First-principles data

Q: What does HISS give for HgZn2SSe2 (space group Cm)?
A: The theoretical direct band gap is 1.802 eV and the harmonic mean of the directional hole effective masses is 0.327 m_0.

Task: estimate the r²SCAN result for the (10-10) surface of Pb2SnS2Se (space group P-3m1) (10.9 Å film).
Answer: specific surface energy 0.3 J/m2

Q: What does GGA-PBEsol give for a (0 0 1)-oriented Ir6NiGa5 surface (space group Immm, #71) (12.7 Å thin film)?
A: The N(E) within ~0.2 eV of E_F is 0.628 states/eV per atom, the electron spin polarization in an energy window around E_F is -6.18 % and the maximum atom-resolved spin moment is 0.367 μ_B.

Q: What does SG4 give for Pb2SSe (space group Cm)?
A: The theoretical largest energy gap near the Fermi level is 0.299 eV and the theoretical electronic gap between occupied and empty levels is 0.299 eV.
Experiment gives PbS0.5Se0.5 (alloy, Fm-3m) a band gap of 0.33 eV (300 K).

Q: What does HISS+SOC give for a (0 1 0)-oriented Rb2AuCuTe2 surface (space group C2/m, #12) (8.1 Å thin film)?
A: The electron affinity χ is 2.9 eV.

Q: What does HSE give for ZnInNO (space group Pca2_1, #29)?
A: The theoretical VBM–CBM gap is 1.3 eV.

Task: estimate the HSE result for a (10-10)-oriented YAu4Zn3 surface (space group R-3m, #166) (3.8 Å thin film) (remark: doubtful: it includes the strain energy of another functional's geometry).
Answer: specific surface energy 1.0 J/m2

Q: What does PBEsol+DMFT give for substitutional Ni on the Ir site (site 4 of 5) in MoFe3Ir12 (space group P4/mmm, #123) (Ni doping level: 8.33%) (remark: not the ground state)?
A: The largest long-lived d-shell local moment in the paramagnetic state is 1.713 μ_B and the largest instantaneous d-shell magnetic moment is 2.356 μ_B.

Task: estimate the HSE12s result for a (0 0 1)-oriented CaIrP surface (space group P2_13, #198) (6.1 Å thin film) (remark: doubtful: it includes the strain energy of another functional's geometry).
Answer: specific surface energy 1.5 J/m2

Task: estimate the GGA-PBEsol result for a (0 0 1)-oriented SrNiO3 surface (space group Pnma, #62) (10.7 Å thin film).
Answer: work function Φ 5.9 eV

Task: estimate the r²SCAN result for ordered Hf0.25Ti0.75C (space group Cmce, #64).
Answer: ρ 6.740 g cm⁻³, mean nearest-neighbor separation 2.229 Å, lattice constant a 6.217 Å, length of lattice vector b 10.74 Å, unit cell dimension c 5.465 Å and average nearest-neighbor distance around Ti (CN = 6) 2.245 Å

Task: estimate the r²SCAN result for a (1 0 1)-oriented BaFe2Si2 surface (space group I4/mmm, #139) (15.2 Å thin film).
Answer: z_max − z_min of the slab's atomic positions 13.71 Å